First-principles data

In the lab, RuTe2 (Pa-3) at ambient pressure shows a volume of 21.75 Å³/atom (diffraction).
Task: estimate the DFT (PBEsol) result for RuTe2 (Pa-3) (at 1 GPa).
Answer: mean atomic volume 22 A^3/atom

Task: estimate the HSE12s result for Cr3V8W (No. 12).
Answer: mean atomic volume 13 A^3/atom

Task: estimate the DFT (r2SCAN) result for Li5Pt (No. 189).
Answer: mean atomic volume 15 A^3/atom

Q: What does WC give for CaNiSi2 (R3m)?
A: The mean atomic volume is 18 A^3/atom.